Simulation summary

## MnCoOS [Cm], +2% uniaxial strain along [010]
PBE+D2 results
net magnetic moment: 0.00 μB/atom

## SnSiGe₂ [I-42d, no. 122], [001] axis strained uniaxially by +2%
PBE results
lattice constant a: 5.877 Å
lattice constant c: 11.95 Å
density: 4.699 g/cm³
mean distance to the nearest neighbour: 2.508 Å
shortest distance from Ge to its first shell of neighbours: 2.452 Å
longest distance from Ge to its first shell of neighbours: 2.676 Å

## HgCd₄Se₅ [P6₃mc, no. 186]
r²SCAN results
volume: 29.1 Å³/atom

## B₄P₃N [P-43m, no. 215]
PBE results
mean electron effective mass: 0.47 m_e

## AlMoNbTi [F-43m, no. 216]
PET-OMat-S (machine-learned potential) results
remark: without LO-TO splitting
highest zone-center phonon frequency: 319 cm-1

## hafnium titanate (HfTiO₄) [P-4m2, no. 115]
MACE-MPA-0 (machine-learned potential) results
volume: 10.7 Å³/atom

## titanium(IV) carbide (TiC) [P6₃mc, no. 186]
PBEsol results
theoretical band gap: 0.00 eV

## TiHfSi₂ [Pmc2₁, no. 26]
PBEsol results
volume: 15.8 Å³/atom

## GaTlPAs [Pmm2, no. 25], [001] axis strained uniaxially by +2%
LDA results
lowest optical phonon at the zone centre (negative if imaginary): 50.62 cm⁻¹

## Sc2GaAlS6 [Cm]
SevenNet-l3i5+D3(BJ) (machine-learned potential) results
lowest optical phonon at the zone centre (negative if imaginary): 61.17 cm⁻¹

## MoCr2Ge6 [C222], on the lattice of MoCr2Si6
PBE results
remark: doubtful: the gap is so narrow that the bands may be crossed or inverted
theoretical band gap: 0.12 eV

## B1 lithium chloride
PBE results
theoretical band gap: 6.26 eV
measured: band gap 9.33 eV

## Ag₂Li [P-62m, no. 189], [1-100] axis strained uniaxially by -3.6%
PBE results
energy relative to the unstrained cell: 4.334 meV/atom
uniaxial stress, positive in tension: -2.010 GPa

## Ag6O2ClI [P4/mmm], on the lattice of Na6O2ClI
PBE results
mean distance to the nearest neighbour: 2.486 Å
mean distance from the Ag site to its 2 nearest neighbours: 2.324 Å

## Na₄SeSO₈ [F222, no. 22], [100] axis strained uniaxially by -1.2%
r²SCAN results
remark: doubtful
hole mass (harmonic mean over directions): 4.945 m_e

## GeBiSbSe4 [R3m]
vdW-DF-C09 results
volume: 25.3 Å³/atom

## ZnMgO₂ [P-4m2, no. 115]
PBEsol results
mean electron effective mass: 0.26 m_e

## Cd₃SeTe₂ [I-4m2, no. 119], under biaxial strain of +0.8% in the (001) plane
PBE0@PBE results
remark: doubtful: the k-mesh, or the interpolation on it, may be too coarse
theoretical band gap: 1.94 eV

## simple cubic elemental bismuth
PET-OMAD-S (machine-learned potential) results
volume: 33.3 Å³/atom
measured: Bi (R-3m): volume 35.38 Å³/atom (diffraction)

## boron nitride (BN), nanosheet, εxx = +2.4%, other strain components zero, x ∥ shortest lattice vector
HSEsol results
theoretical smallest direct gap: 5.976 eV

## TiO2-II [Pbcn], -0.8% uniaxial strain along [001]
PBE results
volume: 10.5 Å³/atom
measured: unstrained TiO2 (P42/mnm): volume 10.40 Å³/atom (diffraction)

## RbCuMnN2 [P-4m2], at 3 GPa
PET-OMat-S (machine-learned potential) results
volume: 15.9 Å³/atom

## SnK₄P₂ [R-3m, no. 166]
PET-OMat-S (machine-learned potential) results
shear modulus (Hill average): 7.38 GPa
Young's modulus (Hill average): 18.58 GPa
elastic constant C11: 25.35 GPa
elastic constant C12: 8.96 GPa
elastic constant C13: 7.13 GPa
elastic constant C33: 19.61 GPa

## Li₄PCl [R-3m, no. 166], under biaxial strain of -4.5% in the (0001) plane
PBE+D3(BJ) results
theoretical smallest direct gap: 0.659 eV

## Zn₂Cl₃Br [P3m1, no. 156]
PBE+D3 results
remark: doubtful: it includes the strain energy of another functional's geometry
formation energy: -1.13 eV/atom

## GePb₃ [P2/m, no. 10]
optB88-vdW results
volume: 29.4 Å³/atom

## MoSnHfSe6 [P3m1]
LAK results
theoretical band gap: 0.00 eV

## In₂PAs [P-4m2, no. 115], under biaxial strain of -0.8% in the (110) plane
GFN1-xTB (tight binding) results
remark: without LO-TO splitting
highest zone-center phonon frequency: 332 cm-1

## AlB5P6 [P-62m]
optB86b-vdW results
theoretical smallest direct gap: 0.509 eV

## CdLa₂GeO₆ [P4/mmm, no. 123]
MACE-MPA-0 (machine-learned potential) results
lowest optical phonon at the zone centre (negative if imaginary): -205.1 cm⁻¹

## CsKSn2Br6 [P4/mmm]
HSE06@PBE results
theoretical smallest direct gap: 0.878 eV

## MoTiSr₃O₇ [I4mm, no. 107], [100] axis strained uniaxially by +1.6%
PET-OMat-S (machine-learned potential) results
volume: 13.8 Å³/atom